Calculated properties

- tellurium(IV) oxide (TeO2) in C2, monoclinic, biaxially strained by +3% in the (100) plane: DFT-r2SCAN ε(0) 17.8 [experiment: unstrained TeO2 (P41212): static permittivity = 23.4 (single crystal, 298 K)]
- AgAlSnTe4 in I-4, tetragonal: DFT-r2SCAN E_form -0.33 eV/atom
- H3F2 in P1, at 3 GPa: r2SCAN+D3(BJ) (remark: without LO-TO splitting) ω_max(Γ) 4436 1/cm
- AgSnGaF6 in P3, -3% biaxial strain in the (0001) plane: DFT-PBEsol ΔE vs. the undeformed cell 7.568 meV atom⁻¹, mean in-plane stress σ∥ (positive = tensile) -3.024 GPa
- YScGe2O7 in C2, monoclinic: DFT-r2SCAN V/N 13.1 A^3/atom
- SiC in P42/mnm, -0.8% biaxial strain in the (001) plane: DFT-r2SCAN unit-cell parameter a 5.245 Å, cell length c 3.083 Å, ρ_calc 3.140 g/cm^3, average nearest-neighbor distance 1.853 Å, min. Si–1NN distance 1.853 Å, distance from Si to its farthest first-shell neighbor 1.896 Å [experiment: unstrained SiC (4H, P63mc): density = 3.16 g/cm³]
- GdCuO2 in P63/mmc, -3% biaxial strain in the (0001) plane: MACE-MPA-0 (machine-learned potential) wavenumber of the lowest-lying optical phonon at the Brillouin zone centre (negative if imaginary) 32.20 1/cm
- TlSnBr3 in R-3, rhombohedral: DFT (LDA) (remark: doubtful: it relaxed to a cell whose proportions differ from the given one's by over 8%) E_form -1.01 eV/atom
- Sr3OS2 in P-3m1: DFT-PBEsol (remark: without LO-TO splitting) ω_max(Γ) 331 1/cm
- Zr2PdNiCu2In2 in P-4m2: HSE12s N(E) within ~0.2 eV of EF 0.292 states/eV per atom
- Mn2NiGe in P4/mmm: DFT-r2SCAN net magnetic moment μ 1.95 μB per atom
- TaW2Mo5 in I4/mmm, tetragonal: DFT-PBEsol (remark: without LO-TO splitting) ω_max(Γ) 257 1/cm
- BiTlF6 in R-3, rhombohedral, biaxially strained by -1.2% in the (10-10) plane: DFT-PBEsol ΔE vs. the undeformed cell 0.482 meV atom⁻¹, mean in-plane stress σ∥ (positive = tensile) -0.326 GPa
- Pd5Co in P4/mmm, tetragonal: DFT-PBEsol (remark: not the ground state) net magnetic moment μ 0.00 μB per atom
- wurtzite zinc telluride, uniaxially strained by +3% along [0001]: DFT-r2SCAN V/N 29.1 A^3/atom [experiment: unstrained ZnTe (P63mc): volume = 27.59 Å³/atom (diffraction)]
- Li3AgCl4 in R3m, +2% biaxial strain in the (0001) plane, other dimensions held: DFT-PBEsol wavenumber of the lowest-lying optical phonon at the Brillouin zone centre (negative if imaginary) 26.03 1/cm, one-third of the trace of the high-frequency dielectric tensor 2.822, static refractive index n(0) averaged over directions 1.680, ne − no -0.014